First-principles data

B2 ZrRu in Pm-3m, +1.5% biaxial strain in the (001) plane | r2SCAN | D(E) averaged from about 0.2 eV below to about 0.2 eV above EF 0.261 states/eV per atom | free-carrier plasma energy averaged over all directions 4.640 eV | ħω_p,ab 4.620 eV | bare c-axis plasma frequency ωp,c 4.680 eV | bulk resistivity × MFP, directional mean 18.06 10⁻¹⁶ Ω m² | resistivity–mean free path product in the basal plane 18.09 10⁻¹⁶ Ω m²
A15 V3Au in Pm-3n | PBEsol | D(E) averaged from about 0.2 eV below to about 0.2 eV above EF 1.762 states/eV per atom | VRH shear modulus G 76.16 GPa | Young's modulus (Voigt–Reuss–Hill average) 204.1 GPa | elastic constant C11 381.8 GPa | elastic constant C12 127.1 GPa | elastic constant C44 53.28 GPa
Mo₃Ge in Pm3̄n, No. 223, on the lattice of V3Ge | PBEsol (remark: doubtful) | D(E) averaged from about 0.2 eV below to about 0.2 eV above EF 0.356 states/eV per atom
fluorite-type lanthanum dihydride, at 5 GPa | PBEsol | D(E) averaged from about 0.2 eV below to about 0.2 eV above EF 0.301 states/eV per atom | Fermi velocity averaged over the Fermi surface 5.301 10⁵ m/s | free-carrier plasma energy averaged over all directions 4.134 eV | bulk resistivity × MFP, directional mean 15.96 10⁻¹⁶ Ω m²; vs measured: LaH2 (Fm-3m): plasma energy 3.88 eV (film, ellipsometry)
Zr₂CN in R3̄m, No. 166 | PBE | D(E) averaged from about 0.2 eV below to about 0.2 eV above EF 0.254 states/eV per atom | Fermi velocity averaged over the Fermi surface 8.251 10⁵ m/s
A15 Mo₃Ir | PBEsol (remark: doubtful) | D(E) averaged from about 0.2 eV below to about 0.2 eV above EF 1.093 states/eV per atom
NbMoSiC in P6̄m2, No. 187 | r2SCAN | D(E) averaged from about 0.2 eV below to about 0.2 eV above EF 0.392 states/eV per atom | VRH shear modulus G 114.4 GPa | Young's modulus (Voigt–Reuss–Hill average) 294.7 GPa | elastic constant C11 331.4 GPa | elastic constant C12 159.8 GPa | elastic constant C13 192.9 GPa
Co₂ZrSi₂ in I4/mmm, No. 139 | PBEsol | D(E) averaged from about 0.2 eV below to about 0.2 eV above EF 0.519 states/eV per atom | VRH shear modulus G 117.8 GPa | Young's modulus (Voigt–Reuss–Hill average) 295.4 GPa | elastic constant C11 329.5 GPa | elastic constant C12 132.5 GPa | elastic constant C13 132.6 GPa
SrCu2As2 in I4/mmm | LAK | D(E) averaged from about 0.2 eV below to about 0.2 eV above EF 0.331 states/eV per atom
CoNiSi₂ in P4/mmm, No. 123 | WC | D(E) averaged from about 0.2 eV below to about 0.2 eV above EF 0.527 states/eV per atom | Fermi velocity averaged over the Fermi surface 4.145 10⁵ m/s
HfZrTi₂N₄ in P4mm, No. 99 | PBEsol | D(E) averaged from about 0.2 eV below to about 0.2 eV above EF 0.386 states/eV per atom | VRH shear modulus G 170.6 GPa | Young's modulus (Voigt–Reuss–Hill average) 423.8 GPa | elastic constant C11 500.4 GPa | elastic constant C12 215.0 GPa | elastic constant C13 117.2 GPa
W₅Mo₃ in R32, No. 155 | PBEsol | D(E) averaged from about 0.2 eV below to about 0.2 eV above EF 0.470 states/eV per atom | VRH shear modulus G 127.0 GPa | Young's modulus (Voigt–Reuss–Hill average) 334.0 GPa | elastic constant C11 460.2 GPa | elastic constant C12 202.0 GPa | elastic constant C13 239.1 GPa